When trigonal Bi$_{2}$CF$_{2}$ (P-3m1) (on the lattice of Y2CF2) is calculated with DFT-PBEsol, the mean nearest-neighbour (NN) spacing is 2.408 Å and the Bi-site bond length averaged over the 7 nearest neighbours is 2.448 Å.
When orthorhombic NiCoFe$_{2}$Ge$_{8}$ (Immm) (+1.6% biaxial strain in the (010) plane, other dimensions held) is calculated with DFT-PBEsol, the density of electronic states g(E) within roughly 0.4 eV on either side of the Fermi level is 0.397 states/eV per atom, the spin polarisation near the Fermi level is 21.57 %, the largest single-site spin moment (m$_{max}$) is 0.682 μ_B, the ΔE vs. the undeformed cell is 8.028 meV per atom and the average in-plane stress (σ$_{xx}$ + σ$_{yy}$)/2 (tensile > 0) is 4.638 GPa.
We ran DFT-HSE06 on hexagonal AuMgSb (P6$_{3}$mc) (remark: doubtful: it includes the strain energy of another functional's geometry) and found that its E$_{form}$ is -0.38 eV atom⁻¹.
We ran DFT-PBEsol on orthorhombic Ge$_{5}$Si$_{4}$C (Imm2) (at 10 GPa) and found that its V/N is 17.4 Å3/atom.
We ran PET-OMAD-S (machine-learned potential) on cubic TiMg$_{6}$O$_{8}$ (Fm-3m) (-1% uniaxial strain along [001]) and found that its V/N is 10.0 Å3/atom.
In the lab, In4Se3 (Pnnm) shows a = 15.287, b = 12.306, c = 4.08 Å (powder X-ray diffraction, on the paper's own axes). We ran DFT-HSE06 on orthorhombic tetraindium triselenide (Pnnm) and found that its lattice parameter along the a axis is 12.47 Å, its cell length b is 15.68 Å, its c lattice constant is 4.112 Å, its ρ is 5.750 g/cm³, its mean nearest-neighbour (NN) spacing is 2.715 Å and its minimum first-shell coordination distance d$_{min}$ of In is 2.640 Å.
We ran SG4 on MoIr3Al2 (P4/mmm) and found that its V/N is 13.7 Å3/atom.
When monoclinic C$_{8}$H$_{24}$Al$_{2}$N$_{2}$ (P2$_{1}$/c) is calculated with DD-RSH-CAM, the calculated direct band gap is 9.156 eV.
When trigonal Zr$_{3}$Hf$_{2}$N$_{4}$ (P-3m1) is calculated with SevenNet-l3i5 (machine-learned potential), the VRH shear modulus G is 97.08 GPa, the aggregate Young's modulus Y (VRH) is 253.7 GPa, the second-order elastic constant C$_{11}$ is 383.4 GPa, the second-order elastic constant C$_{12}$ is 156.0 GPa, the second-order elastic constant C$_{13}$ is 148.0 GPa and the second-order elastic constant C$_{33}$ is 307.1 GPa.
When monoclinic WCl$_{3}$Br (C2/m) is calculated with HSE06+D3, the calculated direct band gap is 1.385 eV.
We ran DFT-r2SCAN on MnPd2PtNi4 (P4/mmm) and found that its second-order elastic constant C$_{13}$ is 157.3 GPa, its second-order elastic constant C$_{33}$ is 243.8 GPa, its second-order elastic constant C$_{44}$ is 100.8 GPa, its largest single-site spin moment (m$_{max}$) is 3.963 μ_B, its Voigt-Reuss-Hill Poisson ratio ν$_{VRH}$ is 0.320 and its longitudinal wave velocity of the polycrystalline aggregate is 5.089 km s⁻¹.
When orthorhombic SnAg$_{2}$SiTe$_{4}$ (Ama2) is calculated with optPBE-vdW, the density of electronic states g(E) within roughly 0.4 eV on either side of the Fermi level is 0.209 states/eV per atom.
We ran DFT-r2SCAN on Pb3Mg2S5 (C2/m) (on the lattice of Pb3Cd2S5) and found that its electron effective mass m* is 0.27 m_e.
When Ag2CoSnS4 (I-4) (+0.5% biaxial strain in the (001) plane) is calculated with AK13, the largest single-site spin moment (m$_{max}$) is 2.420 μ_B.
When cubic RuNb$_{3}$ (Pm-3n) is calculated with AM05, the density of electronic states g(E) within roughly 0.2 eV on either side of the Fermi level is 0.725 states/eV per atom.
We ran rev-vdW-DF2 on PtSnSe3 (P1) (P1 order) and found that its E$_{form}$ is -0.18 eV atom⁻¹.